Calculated properties

Ag₄Pt₅ in I4/mmm, No. 139 by optB88-vdW (remark: doubtful: it includes the strain energy of another functional's geometry) -> ΔHf 0.02 eV atom⁻¹
AgIrTi₂ in P4/mmm, No. 123 by rMS-RPBEl -> density of states N(E) averaged over approximately EF ± 0.2 eV 0.865 states/eV per atom, avg. Fermi velocity vF 2.943 10⁵ m/s
HfNb2Mo3 in Cmmm by GGA-PBEsol (remark: without LO-TO splitting) -> maximum zone-center phonon frequency (no LO-TO splitting) 236 cm^-1
AlGa₄AgS₈ in P4̄2m, No. 111 by GGA-PBEsol -> bulk elastic modulus 43 GPa
Al₄V₄Nb₃Ta in Pmm2, No. 25, -0.5% (001) biaxial strain by r²SCAN+SOC -> volume 15.4 Å³ per atom
Mo₄C₃ in R3m, No. 160 by GGA-PBEsol -> C33 523.6 GPa, C44 106.8 GPa, Hill-averaged Poisson ratio 0.321, longitudinal sound velocity vl (polycrystalline) 7.413 km/s, isotropic aggregate VS 3.806 km/s, elastic Debye temperature θD 570.7 K
HfZnN₂ in P3m1, No. 156, under 15 GPa pressure by PET-OMat-S+D3(BJ) (machine-learned potential) -> volume 11.2 Å³ per atom
Ta₂GeB in P6₃/mmc, No. 194 by GGA-PBEsol -> resistivity ρ at 300 K 20.2 μΩ cm
Zn₄AuNi₃Sr₂ in Amm2, No. 38 by HSE -> volume 18.9 Å³ per atom
lanthanum fluoride selenide in P4/nmm, No. 129, cell parameters taken from YSeF by mBEEF -> computed direct gap Eg,dir 1.258 eV [experimental value: unstrained LaSeF (P4/nmm): band gap 2.2 eV]
TlBaSCl in R3m, No. 160 by sX-LDA -> volume 32.3 Å³ per atom
AlGa₂Ti in I4̄m2, No. 119 by GGA-PBEsol -> elastic Debye temperature θD 510.9 K
Ga₂NiSe₄ in I4̄2m, No. 121 by r²SCAN -> net magnetization 0.00 Bohr magnetons per atom
PbSr₄Te₅ in I4/m, No. 87 by GLLB-SC (remark: doubtful) -> mh* (harmonic average over directions) 0.416 m_0
Cs₂SN₂ in R3̄m, No. 166 by HSE -> ρ_calc 3.613 g/cc, ⟨dNN⟩ 2.461 Å, lattice parameter along the a axis 5.866 Å, unit cell dimension c 15.08 Å, average S-site bond length (14 nearest neighbors) 3.764 Å
Pt₂HfGe₃ in Pm, No. 6 by r²SCAN+SOC -> computed energy band gap 0.00 eV
Sc2MoAlGa2 in C2/m by r²SCAN -> density of states N(E) averaged over approximately EF ± 0.4 eV 0.637 states/eV per atom, highest Γ-point phonon frequency of the simulation cell 392.4 cm^-1, E_mix (ref. Sc₂MoAl₃ and Sc₂MoGa₃, both R3̄m) -8.090 meV/atom
Ba₅SeS₃Te in Cm, No. 8 by PET-MAD-S 1.6 (machine-learned potential) -> softest optical mode frequency at q = 0 (negative if unstable) 57.03 cm^-1
TaLi₇O₆ in R3, No. 146, -2.25% (112̄0) biaxial strain, out-of-plane dimension fixed by r²SCAN -> softest optical mode frequency at q = 0 (negative if unstable) 192.3 cm^-1, relative permittivity εr (electronic contribution, averaged over directions) 3.252, polarization-averaged long-wavelength refractive index 1.803
AuScO₂ in R3̄m, No. 166 by GGA-PBEsol -> average electron effective mass 0.35 m_0
Ru₄FeMnTa₂ in I4/mmm, No. 139 by PET-OMat-S (machine-learned potential) (remark: without LO-TO splitting) -> maximum zone-center phonon frequency (no LO-TO splitting) 248 cm^-1
Ga₂ZnCuSr in I4̄m2, No. 119 by GGA-PBEsol -> density of states N(E) averaged over approximately EF ± 0.2 eV 0.448 states/eV per atom, direction-averaged Drude plasma frequency 5.861 eV, in-plane Drude plasma frequency 5.655 eV, c-axis Drude plasma frequency 6.254 eV, product of resistivity and electron mean free path, averaged over directions 11.22 10⁻¹⁶ Ω m², in-plane ρ0 × λ (⊥ c) 11.06 10⁻¹⁶ Ω m²
WZr₂C₂ in R3m, No. 160 by rVV10 (remark: doubtful: it includes the strain energy of another functional's geometry) -> ΔHf -0.54 eV atom⁻¹
Al₂AgSc₃ in P4/mmm, No. 123 by HISS (remark: doubtful: it relaxed to a cell whose proportions differ from the given one's by over 8%) -> density of states N(E) averaged over approximately EF ± 0.2 eV 0.462 states/eV per atom